Calculations on a S atom occupying a Se lattice site (site 2 of 3) in ordered CdSe$_{0.5}$Te$_{0.5}$ (Pmm2) (1 in every 6 substituted) with CAM-B3LYP yield a computed max. energy gap near E$_{F}$ of 3.668 eV and a computed HOMO-LUMO energy gap ΔE$_{HL}$ of 3.668 eV.

Calculations on Ga4TeSe3 (Pmn21) with PBEsol+D3(BJ) yield a computed max. energy gap near E$_{F}$ of 0.246 eV and a computed HOMO-LUMO energy gap ΔE$_{HL}$ of 0.246 eV.

Calculations on a Ge atom occupying a Ga lattice site (next to 1 Ga and 3 Se) in Ga$_{3}$InSe$_{2}$S$_{2}$ (P-3m1) (1 in every 18 substituted) with HSE06+D3(BJ) (remark: doubtful) yield a computed max. energy gap near E$_{F}$ of 1.001 eV and a total spin moment per cell of 1 μ_B.

Calculations on Ta substituting for Ge in Ni2GeO4 (Fd-3m) (1 in 4) with r2SCAN+rVV10 yield a computed max. energy gap near E$_{F}$ of 2.106 eV and a computed HOMO-LUMO energy gap ΔE$_{HL}$ of 0.000 eV.

Calculations on a neutral Zr vacancy (next to 6 S) in Zr2Sn3S5Se5 (P3m1) (45-atom cell) with r2SCAN+rVV10 yield a computed max. energy gap near E$_{F}$ of 0.426 eV and a computed HOMO-LUMO energy gap ΔE$_{HL}$ of 0.426 eV.

With HSE06 hybrid DFT, we obtain for a neutral Ti vacancy in TiCaO$_{3}$ (Imma) (40-atom supercell) a computed max. energy gap near E$_{F}$ of 1.803 eV, a computed HOMO-LUMO energy gap ΔE$_{HL}$ of 0.000 eV, a total spin moment per cell of 4 μ_B and a maximum local spin moment of 0.774 μ_B. Experiment gives undoped TiCaO3 (Pnma) a band gap of 3.5 eV (powder).

With HSE06+D3(BJ), we obtain for a neutral He interstitial in SbSI (C2/m) (36-atom cell) a computed max. energy gap near E$_{F}$ of 1.956 eV and a computed HOMO-LUMO energy gap ΔE$_{HL}$ of 1.956 eV. In the lab, undoped SbSI (Pnma) shows a band gap of 1.88 eV.

With LAK, we obtain for neutral S on the Sn site in SnPb$_{3}$SSe$_{3}$ (Amm2) (32-atom supercell) a computed max. energy gap near E$_{F}$ of 0.770 eV and a computed HOMO-LUMO energy gap ΔE$_{HL}$ of 0.770 eV.

With r2SCAN meta-GGA, we obtain for a neutral P vacancy (site 1 of 4) in In2GaBP4 (Pm) (32-atom cell) a computed max. energy gap near E$_{F}$ of 0.276 eV and a computed HOMO-LUMO energy gap ΔE$_{HL}$ of 0.000 eV.

With B1WC, we obtain for a Hg atom occupying an Ag lattice site in FeAgRb$_{2}$F$_{6}$ (Fm-3m) (1 in every 4 substituted) (remark: not the ground state; doubtful) a computed max. energy gap near E$_{F}$ of 0.878 eV and a total spin moment per cell of 19 μ_B.

With HSE06 hybrid DFT, we obtain for an In atom occupying a Sc lattice site in MnSc$_{2}$S$_{4}$ (I4$_{1}$/amd) (1 in every 8 substituted) (remark: not the ground state) a computed max. energy gap near E$_{F}$ of 1.819 eV, a computed HOMO-LUMO energy gap ΔE$_{HL}$ of 1.819 eV, a total spin moment per cell of 20 μ_B and a maximum local spin moment of 4.380 μ_B.

With HSE06 hybrid DFT, we obtain for Pb substituting for Al (site 3 of 3) in Al4CO4 (Cmc21) (3.12% Pb) a computed max. energy gap near E$_{F}$ of 1.684 eV, a computed HOMO-LUMO energy gap ΔE$_{HL}$ of 1.682 eV, a total spin moment per cell of 1 μ_B and a maximum local spin moment of 0.303 μ_B.

With LAK, we obtain for a neutral Mg vacancy (site 1 of 2) in Mg2ZrSnO6 (R3) (40-atom cell) a computed max. energy gap near E$_{F}$ of 4.625 eV and a computed HOMO-LUMO energy gap ΔE$_{HL}$ of 0.031 eV.

With HSE06 hybrid DFT, we obtain for a Si atom occupying a N lattice site (site 2 of 3) in MoZn$_{3}$N$_{4}$ (Pmn2$_{1}$) (1 in every 16 substituted) a computed max. energy gap near E$_{F}$ of 0.711 eV, a computed HOMO-LUMO energy gap ΔE$_{HL}$ of 0.711 eV, a total spin moment per cell of 1 μ_B and a maximum local spin moment of 0.252 μ_B.

Calculations on a Te atom occupying a Sb lattice site in ZnCaSbH (R-3m) (1 in every 8 substituted) with HSE06 hybrid DFT yield a computed max. energy gap near E$_{F}$ of 1.044 eV and a computed HOMO-LUMO energy gap ΔE$_{HL}$ of 0.000 eV.

Calculations on a neutral F interstitial in Rb2P3 (Fmmm) (30-atom cell) with HSE06 hybrid DFT yield a computed max. energy gap near E$_{F}$ of 1.398 eV and a computed HOMO-LUMO energy gap ΔE$_{HL}$ of 0.000 eV.

With HSE06 hybrid DFT, we obtain for a neutral V_Cd center (site 5 of 6) in Cd6SSeTe4 (Cm) (24-atom host supercell) a computed max. energy gap near E$_{F}$ of 1.717 eV and a computed HOMO-LUMO energy gap ΔE$_{HL}$ of 0.000 eV.

Calculations on a Bi atom occupying a Sn lattice site in dolomite-type BaB$_{2}$SnO$_{6}$ (1 in every 4 substituted) with r2SCAN0 yield a computed max. energy gap near E$_{F}$ of 3.399 eV, a computed HOMO-LUMO energy gap ΔE$_{HL}$ of 2.041 eV, a total spin moment per cell of 1 μ_B and a maximum local spin moment of 0.206 μ_B.

With TASK, we obtain for a Hg atom occupying a Tl lattice site in NbTl$_{3}$S$_{4}$ (I-43m) (16.7% Hg doping) a computed max. energy gap near E$_{F}$ of 1.566 eV and a computed HOMO-LUMO energy gap ΔE$_{HL}$ of 0.000 eV. Experiment gives undoped NbTl3S4 (I-43m) an optical gap of 2.5 eV (optical transmittance edge).

With r2SCAN meta-GGA, we obtain for monoclinic Al$_{2}$Y$_{4}$O$_{9}$ a computed max. energy gap near E$_{F}$ of 5.035 eV and a computed HOMO-LUMO energy gap ΔE$_{HL}$ of 5.035 eV.

With rMS-RPBEl, we obtain for a Si atom occupying an O lattice site (site 3 of 4) in hexagonal InYO$_{3}$ (P6$_{3}$cm) (1 in every 18 substituted) a computed max. energy gap near E$_{F}$ of 1.568 eV and a computed HOMO-LUMO energy gap ΔE$_{HL}$ of 0.048 eV. In the lab, undoped InYO3 (P63cm) shows a band gap of 3.8 eV (powder, diffuse reflectance edge).

Calculations on a Sc atom occupying a Ga lattice site (site 2 of 2) in Ga$_{4}$SrO$_{7}$ (C2/c) (1 in every 8 substituted) with HSE06 hybrid DFT yield a computed max. energy gap near E$_{F}$ of 4.463 eV and a computed HOMO-LUMO energy gap ΔE$_{HL}$ of 4.463 eV.

Calculations on C substituting for N (site 4 of 4) in Ga3AlN4 (R3m) (1 in 16) with ωB97X yield a computed max. energy gap near E$_{F}$ of 3.004 eV, a computed HOMO-LUMO energy gap ΔE$_{HL}$ of 0.000 eV, a total spin moment per cell of 1 μ_B and a maximum local spin moment of 0.371 μ_B. Measurements on Al0.25Ga0.75N (alloy, amorphous) find an optical gap of 4.1 eV (film, from transmission cutoff near 300 nm, UV-visible transmission).

With HSE06 hybrid DFT, we obtain for InGa2AlSb4 (C2) a computed max. energy gap near E$_{F}$ of 0.767 eV and a computed HOMO-LUMO energy gap ΔE$_{HL}$ of 0.767 eV.

Calculations on neutral Al on the Ga site (site 4 of 4) in Al$_{3}$Ga$_{4}$InN$_{8}$ (Cm) (32-atom supercell) with DFT-LDA yield a computed max. energy gap near E$_{F}$ of 2.009 eV and a computed HOMO-LUMO energy gap ΔE$_{HL}$ of 2.009 eV.

Calculations on a neutral Li vacancy in RhLi$_{2}$O$_{2}$F (P-3m1) (54-atom supercell) with r2SCAN meta-GGA yield a computed max. energy gap near E$_{F}$ of 1.993 eV and a computed HOMO-LUMO energy gap ΔE$_{HL}$ of 0.000 eV.

Calculations on ScAgPtO4 (Imma) with HSE06 hybrid DFT yield a computed max. energy gap near E$_{F}$ of 2.336 eV and a computed HOMO-LUMO energy gap ΔE$_{HL}$ of 2.336 eV.

Calculations on neutral interstitial H in H$_{2}$HgNCl (Pmma) (40-atom supercell) with HISS yield a computed max. energy gap near E$_{F}$ of 1.994 eV, a computed HOMO-LUMO energy gap ΔE$_{HL}$ of 1.337 eV, a total spin moment per cell of 1 μ_B and a maximum local spin moment of 0.213 μ_B.

With HSE06 hybrid DFT, we obtain for BaCuSb (P63/mmc) a computed max. energy gap near E$_{F}$ of 0.360 eV and a computed HOMO-LUMO energy gap ΔE$_{HL}$ of 0.360 eV.

With HSE06 hybrid DFT, we obtain for K3ErV2O8 (P-3m1) (remark: doubtful) a computed max. energy gap near E$_{F}$ of 5.067 eV.

With HSE06 hybrid DFT, we obtain for AlGaCu$_{2}$O$_{4}$ (Pmma) a computed max. energy gap near E$_{F}$ of 2.995 eV and a computed HOMO-LUMO energy gap ΔE$_{HL}$ of 2.995 eV. As measured, CuAl0.5Ga0.5O2 (alloy, R-3m) has a band gap of 2.84 eV (optical absorption).

With HSE06 hybrid DFT, we obtain for Cl substituting for Se in kesterite Cu2ZnSnSe4 (I-4) (1 in 20) a computed max. energy gap near E$_{F}$ of 0.593 eV and a computed HOMO-LUMO energy gap ΔE$_{HL}$ of 0.000 eV. Experiment gives undoped Cu2ZnSnSe4 (kesterite, I-4) a band gap of 1.05 eV (300 K, direct).